We ran MS2 on Fe6SiGe [P4/mmm] (remark: doubtful: the cells may be in different spin or electronic states, so their differences needn't come from the stated change) and found that its cell volume per atom is 11 A^3/atom. We ran DFT (r2SCAN) on ordered CoIn0.25Al0.75 [#47] and found that its cell volume per atom is 12 A^3/atom. When Au4CuGa [#65] is calculated with PET-MAD-S 1.6 (machine-learned potential), the cell volume per atom is 16 A^3/atom. When Sr3EuMg4Bi8 [Amm2] is calculated with DFT (r2SCAN), the cell volume per atom is 32 A^3/atom. We ran r²SCAN+D3(BJ) on HfZrS2Te2 [#12] and found that its cell volume per atom is 26 A^3/atom. We ran r²SCAN+SOC on TiSnS4 [#14] and found that its cell volume per atom is 19 A^3/atom. Measurements on Ca2SnO4 (Pbam) find a volume of 13.02 Å³/atom (diffraction). We ran hybrid DFT (HSE06) on Ca2SnO4 [#55] and found that its cell volume per atom is 13 A^3/atom. We ran DFT (r2SCAN) on ordered Sn0.5Ge0.25Si0.25 [#164] and found that its cell volume per atom is 28 A^3/atom. We ran DFT (r2SCAN) on HfZn8 [#139] and found that its cell volume per atom is 15 A^3/atom. We ran DFT (PBEsol) on Si4CSnGe2 [Cm] and found that its cell volume per atom is 19 A^3/atom. When Ta2AlC MAX phase [#194] is calculated with DFT (PBEsol), the cell volume per atom is 14 A^3/atom. When TiAuTl [F-43m] is calculated with MS0, the cell volume per atom is 21 A^3/atom. We ran DFT (r2SCAN) on Mg4Zn3 [#176] and found that its cell volume per atom is 18 A^3/atom. When Si3Ge2C [#36] is calculated with DFT (r2SCAN), the cell volume per atom is 17 A^3/atom. We ran DFT (r2SCAN) on LaZrPd2 [P4/mmm] and found that its cell volume per atom is 22 A^3/atom. We ran DFT (r2SCAN) on Ti6C5 [C2/m] and found that its cell volume per atom is 11 A^3/atom. When BaCa3Zn2N2Sb2 [#6] is calculated with WC, the cell volume per atom is 23 A^3/atom. We ran MACE-MPA-0 (machine-learned potential) on Rb2PdP2 [#63] and found that its cell volume per atom is 30 A^3/atom. We ran DFT (r2SCAN) on Zr2Co2Cu [P4/mbm] and found that its cell volume per atom is 15 A^3/atom. We ran r²SCAN+rVV10 on Y2IrNi [#38] and found that its cell volume per atom is 21 A^3/atom. We ran DFT (LDA) on Mg3InO [#221] and found that its cell volume per atom is 16 A^3/atom. Experiment gives TiGe2 (Fddd) a volume of 15.97 Å³/atom (diffraction). We ran DFT (r2SCAN) on TiGe2 [#180] and found that its cell volume per atom is 16 A^3/atom. We ran DFT (r2SCAN) on Au6MgCu7 [Amm2] and found that its cell volume per atom is 14 A^3/atom. When CoPtNi5 [R3m] is calculated with DFT (PBEsol), the cell volume per atom is 11 A^3/atom.